Simulation summary

At the HSE06 level, LiVMoO$_{6}$ in Cm shows a computed E$_{g}$^dir of 4.21 eV and a computed SOC-corrected band gap of 4.16 eV. At the r2SCAN+rVV10 level, YInSeS in P-6m2 shows a computed E$_{g}$^dir of 2.02 eV. According to HSE06, K3CuH4 in Pmmn has a computed E$_{g}$^dir of 3.47 eV and a computed SOC-corrected band gap of 3.42 eV. According to HSE06, TlNi(CO$_{3}$)$_{2}$ in R-3 has a computed E$_{g}$^dir of 1.11 eV and a computed SOC-corrected band gap of 0.88 eV. According to HSE06, CuMgMn$_{3}$O$_{8}$ in C2/m has a computed E$_{g}$^dir of 3.05 eV. According to r2SCAN+rVV10, Cs$_{4}$RbKBi$_{2}$ in P-6m2 has a computed E$_{g}$^dir of 0.42 eV and a computed SOC-corrected band gap of 0.00 eV. According to HSE06, CuGaTe$_{4}$Cl$_{4}$ in P2$_{1}$/c has a computed E$_{g}$^dir of 1.78 eV, a computed SOC-corrected band gap of 1.39 eV and a computed minimum vertical band gap in the presence of SOC of 1.64 eV. At the r2SCAN+U+rVV10 level, FeBrCl$_{2}$ in Imma shows a computed E$_{g}$^dir of 1.01 eV. At the HSE06 level, YWO$_{4}$Br in P-1 shows a computed E$_{g}$^dir of 4.00 eV, a computed SOC-corrected band gap of 3.71 eV and a computed minimum vertical band gap in the presence of SOC of 3.95 eV. At the r2SCAN level, KNp(SO$_{4}$)$_{2}$ in P-1 shows a computed E$_{g}$^dir of 2.12 eV and a computed SOC-corrected band gap of 1.95 eV. At the HSE06 level, BiAuO$_{3}$ in Pnma shows a computed E$_{g}$^dir of 2.05 eV, a computed SOC-corrected band gap of 2.07 eV and a computed minimum vertical band gap in the presence of SOC of 2.10 eV. According to HSE06, BiGaO$_{2}$S in P4mm has a computed E$_{g}$^dir of 3.42 eV, a computed SOC-corrected band gap of 2.30 eV and a computed minimum vertical band gap in the presence of SOC of 3.20 eV. According to HSE06, C$_{5}$H$_{5}$O$_{4}$Cl in P-1 has a computed E$_{g}$^dir of 4.73 eV and a computed SOC-corrected band gap of 4.69 eV. According to HSE06, Sr$_{4}$RhBr$_{5}$ in C2/m has a computed E$_{g}$^dir of 1.36 eV and a computed SOC-corrected band gap of 1.33 eV. According to HSE06, Cs3LaBi2Se6 in C2/m has a computed E$_{g}$^dir of 2.60 eV, a computed SOC-corrected band gap of 2.00 eV and a computed minimum vertical band gap in the presence of SOC of 2.01 eV. According to HSE06, CuIn5Se8 in F-43m has a computed E$_{g}$^dir of 0.47 eV, a computed SOC-corrected band gap of 0.27 eV and a computed minimum vertical band gap in the presence of SOC of 0.38 eV. Experiment gives CuIn5Se8 (P-42m) a band gap of 1.32 eV (film). Experiment gives CuIn5Se8 (phase not stated) a band gap of 1.32 eV (ordered vacancy compound). At the HSE06 level, LiAgIn2S4 in I-42m shows a computed E$_{g}$^dir of 2.13 eV and a computed SOC-corrected band gap of 2.11 eV. At the HSE06 level, RbCdF$_{3}$ in R-3c shows a computed E$_{g}$^dir of 5.28 eV and a computed SOC-corrected band gap of 5.27 eV. According to HSE06, Cs$_{2}$ReO$_{2}$Cl$_{4}$ in I4/mmm has a computed E$_{g}$^dir of 2.54 eV. According to GW (G0W0 from r2SCAN), Ruddlesden–Popper Sr$_{3}$Ti$_{2}$O$_{7}$ has a computed E$_{g}$^dir of 4.17 eV, a Z$_{VBM}$ of 0.74, a QP weight at the CBM of 0.75, a computed SOC-corrected band gap of 3.84 eV and a computed minimum vertical band gap in the presence of SOC of 4.16 eV. In experiments on it, the band gap is 3.2 eV (layered perovskite). According to HSE06, Tl$_{2}$Ca$_{4}$O$_{6}$(CO$_{3}$) in Imm2 has a computed E$_{g}$^dir of 3.75 eV, a computed SOC-corrected band gap of 2.51 eV and a computed minimum vertical band gap in the presence of SOC of 3.76 eV. At the HSE06 level, Cu2TeSeS2 in Cmc21 shows a computed E$_{g}$^dir of 0.98 eV, a computed SOC-corrected band gap of 0.86 eV and a computed minimum vertical band gap in the presence of SOC of 0.95 eV. At the r2SCAN level, MgAlF5 in P212121 shows a computed E$_{g}$^dir of 8.33 eV. According to r2SCAN+rVV10, Cs$_{2}$Sc$_{2}$PaSe$_{6}$ in C2/m has a computed E$_{g}$^dir of 0.46 eV and a computed SOC-corrected band gap of 0.29 eV.